First-principles data

| Formula | Space group | System | Theory | Remark | Volume per atom [Å3/atom] | measured |
|---|---|---|---|---|---|---|
| ordered Al3Te3.5Se0.5 | Pm | 1 GPa | rev-vdW-DF2 | - | 26 | - |
| Ti5Rh4Al | P4/mmm | - | PET-OMat-S (machine-learned potential) | - | 15 | - |
| Sc2Sn | P4/nmm | - | r2SCAN | - | 24 | - |
| LuSe | P63/mmc | - | PBEsol | - | 22 | LuSe (Fm-3m): volume = 21.67 Å³/atom (diffraction) |
| Al6AsN2P3 | P3m1 | 4 GPa | GAM | - | 17 | - |
| B2Ga2P3Sb | R3m | (0001)-plane biaxial strain: +4.5% | r2SCAN | - | 19 | - |
| BaCu2O2 | I41/amd | +2% [100] uniaxial strain | rigid-ion Morse (force field) | - | 16 | unstrained BaCu2O2 (I41/amd): volume = 16.48 Å³/atom (diffraction) |
| FeHf2V3 | R-3m | - | WC | - | 15 | - |
| Cu2CdGeTe4 | I-4 | -3% biaxial strain in the (001) plane | SevenNet-l3i5 (machine-learned potential) | - | 29 | - |
| Pb4Se5Sn | R-3m | 3 GPa | HSE06 | - | 27 | - |
| CaGa2MgNi | P4/mmm | 6 GPa | PBEsol | - | 18 | - |
| BeCd3S2Se2 | R3m | - | r2SCAN | - | 24 | - |
| B1 CdO | - | (110)-plane biaxial strain: -1% | r2SCAN | - | 13 | unstrained CdO (Fm-3m): volume = 12.95 Å³/atom (diffraction) |
| MnPd5Si | P4/mmm | - | MACE-MPA-0 (machine-learned potential) | - | 15 | - |
| GeNSc3 | Pm-3m | - | HSE06 | - | 16 | - |
| BaCuZn2 | Cmcm | - | PBEsol | - | 22 | - |
| TiW4 | I4/m | - | EAM (force field) | - | 16 | - |
| AsHfSbTi | P3m1 | P3m1-ordered, unlike-pair fraction 12% | r2SCAN | - | 21 | - |
| monoclinic CaGe2O5 | - | 8 GPa | MACE-MPA-0 (machine-learned potential) | - | 11 | CaGe2O5 (P1) at ambient pressure: volume = 11.28 Å³/atom (diffraction) |
| Cs2YScO4 | P-3m1 | - | PBEsol | - | 17 | - |
| HgSe2SnTe2Zn2 | P1 | - | MACE-MPA-0 (machine-learned potential) | - | 31 | - |
| FeSi | P21/c | +0.8% [100] uniaxial strain | vdW-DF2 | doubtful: the cell may not be fully relaxed | 12 | - |
| GaNbZr | I4/mmm | +2% [110] uniaxial strain | r2SCAN | - | 19 | - |
| MgO4Sr3 | Pm-3m | - | PBEsol | - | 16 | - |